First-principles data

compound & symmetry & functional & thermal expansion at 300 K (a) [ppm/K] & thermal expansion at 300 K (b) [ppm/K] & thermal expansion at 300 K (c) [ppm/K] & observed \\
\hline
α-MoO3 & Pnma & r²SCAN+rVV10 & 46.0 & -1.3 & 3.0 & - \\
triclinic CaSi₂O₅ & - & r2SCAN & 14.1 & 4.6 & 8.1 & - \\
Co2B & I4/mcm & r2SCAN & 13.9 & 13.9 & 0.8 & - \\
rhombohedral Bi₂Te₃ & - & r²SCAN+rVV10 & 12.5 & 12.5 & 14.9 & linear thermal expansion coefficient 14 10⁻⁶/K (in the basal plane, 295 K), linear thermal expansion coefficient 21.3 10⁻⁶/K (along c, 300 K) \\